DFT results

| formula | space group | method | remark | maximum zone-center phonon frequency (no LO-TO splitting) [1/cm] | lab value |
|---|---|---|---|---|---|
| NaGe₂N₃ | Cmc2₁, orthorhombic | r2SCAN | without LO-TO splitting | 923 | - |
| scheelite scandium vanadate | - | r2SCAN | without LO-TO splitting | 839 | highest zone-centre phonon = 826.1 cm⁻¹ (powder, Raman) |
| SrCaGa₄O₈ | Imm2, orthorhombic | r2SCAN | without LO-TO splitting | 785 | - |
| Cu₂SiSe₃ | P3₁, trigonal | r2SCAN+D4 | without LO-TO splitting | 438 | - |